Computed values

| compound | symmetry | case | functional | remark | result | experiment |
|---|---|---|---|---|---|---|
| TaVC2 (1 1 0) surface | P4/mmm, no. 123 | t_film = 8.6 Å | DFT-PBEsol | - | mean NN distance 2.061 angstrom; slab thickness between the outermost nuclei 6.580 angstrom; shortest interatomic distance 1.929 angstrom | - |
| Zr4Co7Si6 | Im-3m, no. 229 | neutral Si-on-Co antisite (Si_Co) (6-fold site), 34-site supercell, all Δμ = 0 relative to the elemental phases | DFT-PBEsol | - | ΔE_f 2.89 eV | - |
| Sb2SeTe2 | Pm, no. 6 | 2D form, 1-layer | PBE+D3(BJ) | - | formation enthalpy -0.09 eV per atom | - |
| Cs2LiCoF6 | R-3m, no. 166 | - | MACE-MPA-0 (machine-learned potential) | - | highest zone-center phonon frequency of the computed cell 518.1 cm^-1 | - |
| TiNiGe2 | Pmn21, no. 31 | - | DFT (LDA) | - | electronic density of states near the Fermi level (within about 0.2 eV) 0.420 states/eV per atom | - |
| CuBiSCl2 | Cmcm, no. 63 | Se on the S site (Se_S), substitution level 1/6 | PBE+D3(BJ) | - | a-axis length 4.022 angstrom; unit-cell edge length b 12.57 angstrom; lattice parameter c 8.493 angstrom; average nearest-neighbor distance at the 2-coordinate dopant site 2.397 angstrom; change in cell volume per atom 1.285 % | - |
| ordered Sc0.5In0.25Al0.25N | C2/m, no. 12 | Zn on the Al site (Zn_Al), substitution level 1/4 | SevenNet-0 (machine-learned potential) | - | ΔE_sub 2.40 eV | - |
| ordered HfS0.5Se1.5 | P-3m1, no. 164 | Bi on the S site (Bi_S), substitution level 1/6 | PBE+D3(BJ) | doubtful | ΔE_sub 3.34 eV | - |
| β-Sb2Te3 | - | Cd on the Sb site (Cd_Sb) (site 2 of 2), substitution level 1/12 | DFT-PBEsol | - | average nearest-neighbor distance at the 6-coordinate dopant site 3.076 angstrom; change in cell volume per atom -0.491 % | - |
| WO3 | Pm-3m, no. 221 | neutral O vacancy defect (Vac_O), 32-atom host supercell, O-rich regime | DFT (r2SCAN) | doubtful | ΔE_f 3.84 eV | - |
| bunsenite (NiO) | - | (0 0 1) surface, t_film = 12.6 Å | DFT-PBE | not the ground state | mean NN distance 2.055 angstrom; slab thickness between the outermost nuclei 10.53 angstrom; shortest interatomic distance 2.027 angstrom | - |
| MoRh | P-6m2 | (11-20) surface, 8.2 Å film | DFT-PBE | - | electronic density of states near the Fermi level (within about 0.2 eV) 1.232 states/eV per atom | - |
| Nb | Im-3m | - | DFT-PBEsol | - | cell volume per atom 17.5 A^3/atom | volume = 18.56 Å³/atom (diffraction) |
| Au8Pb3Ge | P-4m2, no. 115 | - | SevenNet-l3i5 (machine-learned potential) | - | cell volume per atom 21.9 A^3/atom | - |
| TiNbAlC | P-3m1 | neutral C vacancy (next to 6 Ti), 32-atom cell | DFT-PBEsol | - | mean outward NN displacement Δr around the defect 0.068 angstrom; maximum atomic displacement in the host lattice 0.069 angstrom | - |
| ordered Ge0.25Si0.75 | Amm2, no. 38 | neutral Si vacancy defect (Vac_Si) (next to 1 Ge and 3 Si), in-plane strain: +0.75% biaxial, plane: (11-20), cell size: 32 atoms, μ_Si at the Si-rich limit | PET-MAD-S 1.6 (machine-learned potential) | - | ΔE_f 2.95 eV | - |
| ordered ZnTe0.75Se0.25 | P-43m, no. 215 | - | PET-OMAD-S+D3(BJ) (machine-learned potential) | - | formation enthalpy -0.37 eV per atom | - |
| MgAs2O6 | P42/mnm | (100) surface, 4.5 Å film | DFT-PBEsol | - | mean NN distance 1.779 angstrom; slab thickness between the outermost nuclei 4.332 angstrom; shortest interatomic distance 1.689 angstrom | - |
| ZnGeBr6 | R3 | sheet, 2 layers | revPBE+D3 | doubtful: the reference from which the result counts may be unsound | electron affinity (EA) 5.51 eV | - |
| Ge3Si5 | Cm | neutral Ge vacancy (site 3 of 3), 32-atom cell | DFT-PBE | doubtful | total magnetic moment per cell 0.371 μB; highest spin magnetic moment among all atomic sites 0.044 μB | - |
| Mg2SeTe | P-6m2 | - | DFT-PBE | doubtful | static k value 19.4 | - |
| ordered Al0.2In0.4Ga0.4P0.6As0.4 | Cm, no. 8 | - | PET-OMat-S (machine-learned potential) | - | cell volume per atom 24.0 A^3/atom | - |
| ordered In0.5Al0.5P0.5As0.5 | P3m1, no. 156 | Zn on the Al site (Zn_Al) (site 1 of 3), substitution level 1/9 | RPBE | doubtful: it includes the strain energy of another functional's geometry | ΔE_sub 1.34 eV | - |
| V4AlC3 MAX phase | - | B on the C site (B_C) (site 2 of 2), x_B = 16.7% | DFT-PBE | - | electronic density of states near the Fermi level (within about 0.4 eV) 0.417 states/eV per atom | - |